Compound; Space group; System; Theory; Cell volume per atom [Å³ per atom]; experimental value
Ni5CuAl4; P4/mmm; -; PBEsol; 11.5; -
Li3AgY4Se8; P-3m1; -; PBEsol; 22.6; -
Ti2PtNiSi2; R3m; -; PBEsol; 15.3; -
Pb₂ZnSn₃S₆; C2/m, #12; -; PET-MAD-S 1.6 (machine-learned potential); 24.6; -
Au4ZrS4; I-42m; -; SevenNet-0 (machine-learned potential); 24.7; -
C₅H₆IN₃O₂; P2₁2₁2₁, #19; -; r²SCAN+D3(BJ); 12.1; volume = 12.28 Å³/atom (173 K, diffraction)
Y2Ni2Si; Immm; -; MACE-MPA-0 (machine-learned potential); 18.0; -
ordered CdSe₀.₅Te₀.₅; Pmmn, #59; -; PBEsol; 24.8; -
In₇NP₆; R3m, #160; -; r2SCAN; 24.2; -
K₂SnAs₂; Ibam, #72; -0.8% uniaxial deformation along [010]; HSE06; 34.1; -
ZrSn₂Te₆; P3̄1c, #163; -; r²SCAN+D3(BJ); 32.0; -
Zr₂NbSi₂; P4/mbm, #127; -2.4% uniaxial deformation along [110]; r2SCAN; 17.5; -
SrBi₂O₆; P3̄1m, #162; at 2.5 gigapascals; PBEsol; 15.5; SrBi2O6 (P-31m) at ambient pressure: volume = 15.77 Å³/atom (diffraction)
Ti₃TaNb₂GeSi₂; Cm, #8; -; PET-OMAD-S (machine-learned potential); 15.7; -
C₁₂H₁₈Cd₂Cl₄N₆Se₂; P1̄, #2; -; r²SCAN+D3(BJ); 12.2; -
Bi₄Ta₂O₁₁; P1̄, #2; -; SevenNet-0 (machine-learned potential); 14.9; -
Sn₃GeS₄Se₄; P2/m, #10; -; r²SCAN+D3(BJ); 23.9; -
CuW8; I4/mmm; -; EAM (force field); 15.6; -
Cd3HgS4; Pmm2; -; r2SCAN; 25.7; -
C₉H₃Cl₂NO₂S; C2/c, #15; -; r²SCAN+D4; 13.0; volume = 13.11 Å³/atom (120 K, diffraction)
MgSc₂TiO; P4/mmm, #123; -; MACE-MPA-0 (machine-learned potential); 17.5; -
Pt₇Cu; Fm3̄m, #225; -; LDA; 14.3; volume = 14.77 Å³/atom (diffraction)
Nb₂Sn; I4/mmm, #139; -; PBEsol; 18.7; -
Zn3HgSe4; Fmm2; Amm2 order; Stillinger-Weber (force field); 24.0; -
CsRb₂Ag₃As₂; R3̄m, #166; -; PET-MAD-S 1.6 (machine-learned potential); 30.9; -
HfZrSnO₆; I4mm, #107; -; MACE-MPA-0 (machine-learned potential); 11.2; -
Y2Mn3CoSi4; P-4m2; -; PBEsol; 14.9; -
CH8N4O4S; P-1; at 1 GPa; r²SCAN+rVV10; 8.0; -
VNi2Te6; C2/m; at 3 GPa; rVV10; 24.4; -
PdHgCu₃; C2/c, #15; -; MACE-MPA-0 (machine-learned potential); 14.5; -
PdPt2NiGe2; P3m1; -; PET-OMat-S (machine-learned potential); 15.3; -
K₂SiH₆; Fm3̄m, #225; -; BLYP; 14.1; -